CoPd [#187]
functional: PW91
magnetic moment: 1.1 μ_B/atom
measured: CoPd (phase not stated): saturation moment per atom 1.16 μB

BaFe$_2$P$_2$I$_2$ [#71]
functional: DFT (PBEsol)
magnetic moment: 0.3 μ_B/atom

V$_2$Fe$_3$CoGa$_2$ [#160]
functional: DFT (PBEsol)
magnetic moment: 0.1 μ_B/atom

ScMnNi2P2 [Pmn21], +2% biaxial strain in the (001) plane
functional: DFT (PBEsol)
magnetic moment: 0.6 μ_B/atom

Mn$_5$Ge$_3$ [#193], same cell size and shape as Mn$_5$Si$_3$
functional: DFT (PBE)
magnetic moment: 1.5 μ_B/atom
measured: unstrained Mn5Ge3 (Mn5Si3 type, P63/mcm): saturation moment per atom 1.56 μB

RuHfCa2O6 [C2/m, no. 12], on the lattice of Sr2HfRuO6
functional: TPSS
magnetic moment: 0.2 μ_B/atom

V2WMoS8 [P-6m2], +2% uniaxial strain along [1-100]
functional: PBE+D3(BJ)
magnetic moment: 0.1 μ_B/atom

KYIrO$_4$ [#107]
functional: DFT (PBE)
magnetic moment: 0.0 μ_B/atom

RhCo$_6$Ni$_5$ [#156]
functional: DFT (PBE)
magnetic moment: 1.2 μ_B/atom

spinel ZnCr$_2$S$_4$, -0.5% axial strain in the [001] direction
functional: DFT (PBE)
magnetic moment: 0.9 μ_B/atom
measured: unstrained ZnCr2S4 (Fd-3m): saturation moment per atom 0.8571 μB (single crystal, in a saturating field, 1.5 K, pulsed-field magnetisation)

Sr$_2$RuNbO$_6$ [#123]
functional: r2SCAN meta-GGA
magnetic moment: 0.1 μ_B/atom

TaNi$_9$Al$_2$ [#123]
functional: DFT (PBE)
magnetic moment: 0.0 μ_B/atom

HfVO$_4$ [#123]
functional: DFT (PBE)
magnetic moment: 0.2 μ_B/atom

CoPt$_2$RuSi$_4$ [#6]
functional: r2SCAN meta-GGA
magnetic moment: 0.0 μ_B/atom

Sr2FeNbO6 [P4/mmm]
functional: DFT (PBEsol)
magnetic moment: 0.3 μ_B/atom

CuCo2As2O8 [P1]
functional: r2SCAN meta-GGA
magnetic moment: 0.0 μ_B/atom